Computed values

MACE-MPA-0 (machine-learned potential) gives trigonal Co3PdAg5Sn3 (P3m1) a single-crystal elastic constant C44 of 11.70 GPa and a highest phonon frequency at q = 0 for the cell used in the calculation of 184.0 1/cm. PBE+D3(BJ) gives trigonal NbSnS3Se (P3m1) a unit cell dimension a of 3.531 Å and a cell length c of 11.84 Å. MS2 predicts that a 2D slab of rhombohedral Cd2I3Cl (R-3m) (number of layers: 1) has a VBM depth below vacuum of 6.5 eV. GGA-PBE gives monoclinic Cd2Zn3S5 (Cm) a unit cell dimension a of 6.882 Å, a cell length b of 3.973 Å and a cell length c of 16.58 Å. PBE+D3(BJ) predicts that a 2D slab of rhombohedral Sb2Te3 (antimony(III) telluride) (R-3m) (2-layer stack) has a cleaving energy of 0.5 J/m². PBE+D3(BJ) predicts that I replacing S (next to 3 Sb) in hexagonal SbNbS4 (P-6m2) (1 out of 16) has a unit cell dimension a of 3.421 Å, a cell length c of 12.62 Å, a ⟨dNN⟩ (dopant site, 3-fold coordination) of 3.213 Å and a ΔV_atom/V_atom of 5.763 %. GGA-PBEsol gives rhombohedral Al2S3 (aluminium sulfide) (R-3c) a unit cell dimension a of 6.024 Å and a cell length c of 16.30 Å. r²SCAN gives Cd3Hg3S3Te2Se (P31m) an atomic volume of 29 Å³ per atom. PBE+D3(BJ) predicts that a 2D slab of monoclinic HfVSe4 (P2/m) (2-layer stack) has a magnetization M of 0.2 μB per atom. GGA-PBEsol predicts that a neutral missing P atom (site 3 of 4) in monoclinic Ga3Al2P4As (Cm) (supercell size: 30 atoms) has a mean radial displacement of the defect's first coordination shell (positive outward) of -0.226 Å and a maximum change in position of a host atom of 0.298 Å. GGA-PBE predicts that monoclinic Al6As5P (Cm) has a formation enthalpy of -0.5 eV atom⁻¹. PBE0@PBE predicts that a 2D slab of monoclinic MgCdCl4 (P2/c) (2-layer stack) has a theoretical Eg^dir of 6.335 eV. AM05 predicts that rhombohedral Mn6TeSe5 (R32) has a maximum site-projected spin moment of 4.192 μ_B. r²SCAN gives the (100) surface of orthorhombic PtSi (Pnma) (8.4 Å film) (remark: doubtful) a density of electronic states g(E) within roughly 0.2 eV on either side of the Fermi level of 0.317 states/eV per atom. GGA-PBEsol predicts that the (001) face of B20 nickel monosilicide (P2_13) (6.8 Å thin film) (remark: doubtful: it includes the strain energy of another functional's geometry) has a γ_surf of 1.2 J/m². HSE06@PBE gives the (11-20) face of trigonal Zn2SSe (P3m1) (7.8 Å thin film) a theoretical E_gap of 3.5 eV. LDA predicts that the (11-20) face of rhombohedral SnSiGe2 (R3m) (6.2 Å film with H-terminated surfaces) has an electron affinity (EA) of 3.6 eV. r²SCAN+D3(BJ) gives As replacing Se (next to 3 Ti) in trigonal TiMoS2Se2 (P3m1) (1 out of 8) a unit cell dimension a of 3.300 Å, a cell length c of 12.48 Å, a ⟨dNN⟩ (dopant site, 3-fold coordination) of 2.637 Å and a ΔV_atom/V_atom of -0.780 %. GGA-PBE gives the (110) face of tetragonal RuIr (P4/mmm) (11.4 Å thin film) (remark: doubtful: it includes the strain energy of another functional's geometry) a γ_surf of 3.1 J/m². r²SCAN+rVV10 gives GaAlAsSb (Pmm2) a theoretical widest band gap in the vicinity of the Fermi level of 0.429 eV and a theoretical occupied-unoccupied gap of 0.429 eV. GGA-PBEsol gives the (100) surface of LaCu2Si2 (I4/mmm) (8.3 Å film) (remark: doubtful: it includes the strain energy of another functional's geometry) a γ_surf of 1.6 J/m². PBE+rVV10L predicts that monoclinic Zn2SnSiO6 (Cm) has a me* of 0.28 m₀. GGA-PBEsol gives orthorhombic Y3BiO4Se2 (Amm2) a compression modulus of 88 GPa. LDA gives the (10-10) face of trigonal Ti2HfCN2 (P-3m1) (10.6 Å thin film) a density of electronic states g(E) within roughly 0.2 eV on either side of the Fermi level of 0.373 states/eV per atom. GGA-PBEsol gives B replacing C (site 1 of 3) in monoclinic SnSi4C3Ge2 (Cm) (doped with 11.1% boron) a density of electronic states g(E) within roughly 0.4 eV on either side of the Fermi level of 0.177 states/eV per atom. r²SCAN gives the (100) face of monoclinic NiCu4 (C2/m) (10.7 Å thin film) a density of electronic states g(E) within roughly 0.2 eV on either side of the Fermi level of 0.456 states/eV per atom. PET-OMAD-S (machine-learned potential) gives monoclinic AlIn5As6 (Cm) an atomic volume of 27 Å³ per atom. When SnO2 (P42/mnm) is measured, the Poisson's ratio is 0.29 (single crystal, Voigt-Reuss-Hill average of ultrasonic elastic constants), the transverse speed of sound is 3.809 km/s (single crystal, Voigt-Reuss-Hill average of ultrasonic elastic constants) and the Debye temperature is 570 K. When SnO2 (rutile, P42/mnm) is measured, the longitudinal speed of sound is 7.02 km/s. GGA-PBE gives anatase-type stannic oxide (I4_1/amd) a single-crystal elastic constant C44 of 39.03 GPa, a Poisson's ratio (Voigt–Reuss–Hill average) of 0.343, a longitudinal wave velocity of the polycrystalline aggregate of 5.900 km s⁻¹, a polycrystalline transverse sound velocity of 2.886 km s⁻¹ and a θD from elastic constants of 398.7 K. LDA gives the (110) face of B2 nickel monoaluminide (Pm-3m) (14.2 Å thin film) (remark: doubtful: it includes the strain energy of another functional's geometry) a γ_surf of 2.0 J/m². r²SCAN+D3(BJ) gives face-centered cubic magnesium metal a density of electronic states g(E) within roughly 0.4 eV on either side of the Fermi level of 0.426 states/eV per atom. HSE03 predicts that rhombohedral GeBi2Se4 (R3m) has a theoretical Eg^dir of 0.432 eV. rSCAN predicts that the (110) face of orthorhombic WMoSi4 (Cmme) (5.9 Å thin film) has a density of electronic states g(E) within roughly 0.2 eV on either side of the Fermi level of 0.517 states/eV per atom.